DFT (PBE) predicts that LiCu2Ge [Fm-3m] has a volume of 13 Å³/atom. In the lab, LiCu2Ge (Fm-3m) shows a volume of 12.78 Å³/atom (diffraction).

DFT (PBE) gives orthorhombic Cs$_4$SrMnS$_4$ [I222] a volume of 37 Å³/atom.

r²SCAN+rVV10 gives cubic Cs$_2$YInBr$_6$ [Fm$\bar{3}$m] a volume of 40 Å³/atom.

r2SCAN meta-GGA predicts that orthorhombic BaYFe$_2$O$_5$ [Pmma] has a volume of 13 Å³/atom. Measurements on it find a volume of 12.89 Å³/atom (diffraction).

DFT (PBE) gives orthorhombic Sc$_4$Ni$_3$Be$_3$Si$_2$ [Amm2] a volume of 14 Å³/atom.

r²SCAN+U gives monoclinic Ag$_3$Ti$_2$F$_{14}$ [C2/m] a volume of 18 Å³/atom.

r2SCAN meta-GGA gives trigonal NaLiSiH$_6$ [P$\bar{3}$1c] a volume of 10 Å³/atom.

r²SCAN+rVV10 predicts that trigonal RbKBr [P3m1] has a volume of 52 Å³/atom.

r2SCAN meta-GGA predicts that KLiV2O6 [I-4] has a volume of 16 Å³/atom.

r2SCAN meta-GGA predicts that cubic LiScCuGa [F$\bar{4}$3m] has a volume of 15 Å³/atom.

r²SCAN+rVV10 predicts that tetragonal KNa$_2$PS$_4$ [I$\bar{4}$2m] has a volume of 24 Å³/atom.

r2SCAN meta-GGA predicts that orthorhombic Sr$_2$BC$_2$N$_2$(CN) [Cmc2$_1$] has a volume of 17 Å³/atom.

r²SCAN+rVV10 predicts that monoclinic RbBiZrS$_4$ [P2/m] has a volume of 30 Å³/atom.

HSEsol predicts that Li5Te2Cl [Imm2] has a volume of 22 Å³/atom.

DFT (PBE) predicts that La4O3N2 [Cmcm] has a volume of 18 Å³/atom.

r²SCAN+rVV10 predicts that tetragonal CsSnF$_5$ [P4/mmm] has a volume of 20 Å³/atom.

r2SCAN meta-GGA gives alpha-BaCu$_2$S$_2$ a volume of 19 Å³/atom. Experimentally, it has a volume of 19.67 Å³/atom (diffraction).

r2SCAN meta-GGA predicts that triclinic Li$_2$V$_5$O$_7$ [P$\bar{1}$] has a volume of 9 Å³/atom.

r²SCAN+rVV10 gives trigonal Bi$_2$ZnTe$_4$ [P3m1] a volume of 33 Å³/atom.

r²SCAN+U predicts that rhombohedral LaFeTh$_2$O$_6$ [R$\bar{3}$m] has a volume of 16 Å³/atom.

r²SCAN+D4 predicts that P2S2I4 [C2/m] has a volume of 40 Å³/atom.

r²SCANh gives monoclinic WSb$_2$O$_6$ [P2$_1$/c] a volume of 14 Å³/atom. In the lab, WSb2O6 (P-1) shows a volume of 14.04 Å³/atom (295 K, diffraction).

r2SCAN meta-GGA predicts that orthorhombic Nd$_3$O$_4$Cl [Pmma] has a volume of 16 Å³/atom.

r²SCAN+rVV10 gives orthorhombic GeHCl$_3$ [Pnma] a volume of 24 Å³/atom.